First-principles data

At the r2SCAN level, NbAlC (space group P4/nmm, tetragonal) shows a formation energy of -0.3 eV per atom. According to PBEsol, CaMgYZn (space group F-43m) has a minimum optical phonon frequency ω_min at the Γ point (imaginary modes negative) of 95.00 cm^-1. According to r2SCAN, Cd2HgS2Se(010) (space group Imm2, orthorhombic) (8.4 Å film) has an E_vac − E_CBM of 4.5 eV. According to r2SCAN+rVV10, S at the I position in Cr2Se2ClI (space group Pmm2, orthorhombic) (1 in 4) has a lattice constant a of 3.611 Å, a b-axis length of 5.008 Å, a lattice parameter c of 7.937 Å, an average nearest-neighbor distance at the 2-coordinate dopant site of 2.241 Å and a lattice volume change on a per-atom basis of -1.727 %. According to PBEsol, a neutral Ni-on-W antisite in WRhPtNi (space group I-4m2, tetragonal) (32-atom cell, from the pure elements) has a formation enthalpy of 1.0 eV. According to r2SCAN, Te at the Ag position in AgC2N3 (space group Pnma, orthorhombic) (1 in 8) (remark: doubtful) has a total spin moment per cell of 1 μB. According to vdW-DF3-opt1, TcP3(010) (space group Pnma, orthorhombic) (4.6 Å film) has a theoretical band gap of 0.0 eV. According to LDA, the (100) surface of Ca2B2SiO7 (space group P-421m) (10.6 Å film) has an E_vac − E_CBM of 1.6 eV. According to r2SCAN+D3(BJ)-ATM, the (110) surface of Bi2SeO6 (space group Ccce) (10.7 Å film) has a theoretical band gap of 3.2 eV. According to r2SCAN, Hf4Zr2C3O2 (space group C2) has a density of states N(E) averaged over approximately E_F ± 0.4 eV of 0.271 states/eV per atom, a Hill shear modulus of 122.8 GPa, a Young's modulus (Voigt–Reuss–Hill average) of 306.4 GPa, an excess enthalpy over a mechanical mixture of C2/m Zr6C3O2 and C2/m Hf6C3O2 of -1.950 meV per atom, a Poisson's ratio (Voigt–Reuss–Hill average) of 0.247 and an isotropic aggregate V_P of 5.799 km s⁻¹. At the r2SCAN+rVV10 level, HgPH3 (space group P21/m) shows a V/N of 17 A^3/atom. According to PBEsol, the (100) surface of Na2Fe2OSe2 (space group I4/mmm) (8.0 Å film) has a magnetic moment of 1.1 μB/atom. According to HSE06, AgZn2Ga(11-20) (space group R3m, rhombohedral) (8.7 Å film) (remark: doubtful: it includes the strain energy of another functional's geometry) has an E_surf of 0.7 J/m^2. At the PBEsol level, MgZr2 (space group C2/m, monoclinic) (remark: doubtful: it relaxed to a cell whose proportions differ from the given one's by over 8%) shows a formation energy of 0.0 eV per atom. At the PBEsol level, TaV2N(001) (space group C2/m, monoclinic) (11.3 Å film) shows a work function of 3.7 eV. According to r2SCAN, a neutral Zr vacancy (site 1 of 2) in Zr2TiMnS6 (space group R3, rhombohedral) (30-atom cell) has a density of states N(E) averaged over approximately E_F ± 0.4 eV of 0.296 states/eV per atom, a spin polarisation in the vicinity of the Fermi level of -18.76 %, a total spin moment per cell of 12.9 μB and a maximum local spin moment of 4.139 μB. According to vdW-DF-cx, the (110) surface of TiMn2Al (space group Fm-3m) (10.4 Å film) (remark: doubtful: it includes the strain energy of another functional's geometry) has an E_surf of 2.7 J/m^2. At the r2SCAN level, Pb at the Nb position (5-fold site) in Ba2Nb5O9 (space group P4/mmm, tetragonal) (1 in 10) shows a density of states N(E) averaged over approximately E_F ± 0.4 eV of 0.200 states/eV per atom. According to PET-OMat-S+D3(BJ) (machine-learned potential), the (11-20) surface of In4P2AsSb (space group P3m1) (8.6 Å film) has an E_surf of 0.6 J/m^2. At the PBEsol level, Br at the Cl position in AmOCl (space group P4/nmm, tetragonal) (1 in 8) shows an energy of substitution of 0.5 eV. At the HSE06 level, Bi at the Ir position in Ca5Ir3O12 (space group P-62m, hexagonal) (1 in 6) shows a density of states N(E) averaged over approximately E_F ± 0.4 eV of 0.254 states/eV per atom. At the optPBE-vdW level, a neutral Ni-on-Se antisite (next to 2 Ni and 2 Pd) in Pd2NiSe4 (space group Imma, orthorhombic) (28-atom cell) shows a density of states N(E) averaged over approximately E_F ± 0.4 eV of 0.581 states/eV per atom. According to HSE06, NbAl2W12 (space group I4/m) has a V/N of 16 A^3/atom. According to r2SCAN+D3(BJ)-ATM, Sn3Ge2S5Se5 (space group Cm, monoclinic) has a theoretical lowest direct bandgap of 0.679 eV. According to r2SCAN+D3(BJ), a neutral Se-on-S antisite (site 1 of 3) in ZrSnS3Se (space group Cm, monoclinic) (36-atom cell) has an average outward relaxation of the first-neighbor shell around the defect of 0.038 Å and a largest displacement of a host atom of 0.139 Å. At the LDA level, Ir2CuO6 (space group P42/mnm) shows a density of states N(E) averaged over approximately E_F ± 0.4 eV of 0.668 states/eV per atom. According to r2SCAN, Ti5Al (space group Cmmm, orthorhombic) has a Debye temperature (elastic) of 460.1 K. According to MACE-MPA-0 (machine-learned potential), SnPb2TeO4Br2 (space group Amm2, orthorhombic) has a Debye temperature (elastic) of 202.3 K. At the r2SCAN+rVV10 level, Cs2ThCl6 (space group Fm-3m, cubic) shows a V/N of 33 A^3/atom. In the lab, Cs2ThCl6 (P-3m1) shows a volume of 33.68 Å³/atom (diffraction). At the LDA level, Ti2RuSi2(100) (space group P4/mbm, tetragonal) (12.3 Å film) (remark: doubtful: it includes the strain energy of another functional's geometry) shows an E_surf of 2.6 J/m^2. At the r2SCAN level, As at the O position (3-fold site) in orthorhombic SrCuO2 (1 in 16) shows a lattice constant a of 3.649 Å, a b-axis length of 16.36 Å, a lattice parameter c of 3.929 Å, an average nearest-neighbor distance at the 3-coordinate dopant site of 2.291 Å and a lattice volume change on a per-atom basis of 2.619 %. According to MS2, Sc4As2PSe (space group P4/mmm, tetragonal) has a formation energy of -1.6 eV per atom.